formula & symmetry & case & method & result & experimental value \\
\hline
VS2 & Ibam & - & r2SCAN & mass density 2.32 g/cm3; energy relative to the most stable decomposition products 142 meV/atom; energy of cohesion 4.43 eV/atom & - \\
Ir1 P3 Si3 & Cm & - & r²SCAN+rVV10 & ε(0) 16 & - \\
C3 In2 N6 & C2/m & - & HSE06 & volume per atom 14 Å³ per atom & - \\
Lu4 Re1 Te2 & I4/mcm & - & r²SCAN+rVV10 & mass density 10.04 g/cm3; energy relative to the most stable decomposition products -10 meV/atom; energy of cohesion 5.33 eV/atom; electronic density of states at the Fermi level N(E$_F$) 0.42 per eV per atom & - \\
O1 Rb2 Te1 & P321 & - & r2SCAN & mass density 4.07 g/cm3; energy relative to the most stable decomposition products -9 meV/atom; energy of cohesion 3.08 eV/atom & - \\
Ca4 F18 Hg3 Zn4 & P$\bar{1}$ & gap: HSE06 & the Bethe-Salpeter equation (on r²SCAN's bands, from HSE06's gap) & first bright exciton energy (based on the HSE06 gap) 2.44 eV & - \\
Nb3 Sc1 Se8 W1 & P6$_3$/mmc & - & r2SCAN & volume per atom 22 Å³ per atom & - \\
Cl1 F3 Hf1 & P$\bar{1}$ & - & rev-vdW-DF2 & mass density 5.23 g/cm3; energy relative to the most stable decomposition products 49 meV/atom & - \\
O1 Os1 P1 Th1 & P4/nmm & - & PBEsol, fully quasi-harmonic & mean linear thermal expansion coefficient at 300 K (full QHA, PBEsol) 7.1 ppm/°C & - \\
Th2Pd2P & I4/mmm & - & the learned potential PET-MAD, at its own relaxed structure and not DFT's & MLIP-relaxed volume 22.63 Å³ per atom; MLFF-predicted E$_{form}$ after MLFF relaxation -1.241 eV/atom; formation energy with respect to competing phases, with relaxations and energies from the same ML interatomic potential 13 meV/atom & - \\
As3 Sn1 & R$\bar{3}$m & - & r2SCAN & ΔE$_f$ 0.0 eV/atom & - \\
cesium bismuth bromide & P$\bar{3}$m1 & - & HSE06 & calculated band gap E$_g$ 3.1 eV & optical gap = 2.6 eV (trigonal layered perovskite derivative, powder, UV-vis diffuse reflectance) \\
gallium oxide & P$\bar{3}$m1 & - & HSE06 & calculated band gap E$_g$ 4.5 eV & Ga2O3 (beta, monoclinic, C2/m): band gap = 4.6 eV (powder, 300 K, diffuse reflectance) \\
Cs2 Mg1 O4 Si1 & I$\bar{4}$ & - & HSE06, on the structure from r²SCAN, of the electrons alone, at long wavelengths & n (HSE06) 1.698; HSE06-calculated refractive-index anisotropy Δn 0.001 & - \\
K1 O2 Sb1 & Ama2 & - & HSE06 & calculated minimum direct band gap 4.28 eV & - \\
lutetium oxyiodide & P4/nmm & - & HSE06 & calculated minimum direct band gap 4.60 eV & - \\
Cl1 S1 Zr1 & Pmmn & wavelength: 633, thickness: 10 & PBEsol, for the best-conducting or the mean polarisation & ħω_p of the lowest plasmon (most conductive polarisation or polarisation average) 2.20 eV & - \\
K1 P1 S4 Zn1 & I222 & - & r²SCAN+rVV10 & ΔE$_f$ -0.8 eV/atom & - \\
ScOsIr6 & Fm-3m & wavelength: 633, thickness: 10 & PBEsol & b* component in CIE L*a*b* color space 4; chroma 4; solar-weighted absorptance of a planar surface 27 %; visible light transmittance of a film 10 nm thick 13 %; hyperbolic bandwidth 0.00 eV; 633 nm reflectivity contrast between light polarizations 0 points & - \\
NiIr5 & P-6m2 & - & r²SCAN+rVV10 & ΔE$_f$ 0.0 eV/atom & - \\
Au1 Bi1 Yb1 & P6$_3$mc & - & r2SCAN & electron–phonon coupling constant times mean square phonon energy 14 meV²; Allen-Dynes logarithmic average frequency ω$_{ln}$ calculated with the r2SCAN functional 5.3 meV & - \\
lead sulfide & Pnma & - & r²SCAN+rVV10 & ε(0) 49 & PbS (rock salt, Fm-3m): static permittivity = 169 \\
lithium hexafluorovanadate(III) & C2/m & - & r²SCAN+U & volume per atom 10 Å³ per atom & Li3VF6 (C2/c): volume = 10.46 Å³/atom (diffraction) \\
Hf2 N3 Ta1 & R3m & - & r2SCAN & volume per atom 11 Å³ per atom & - \\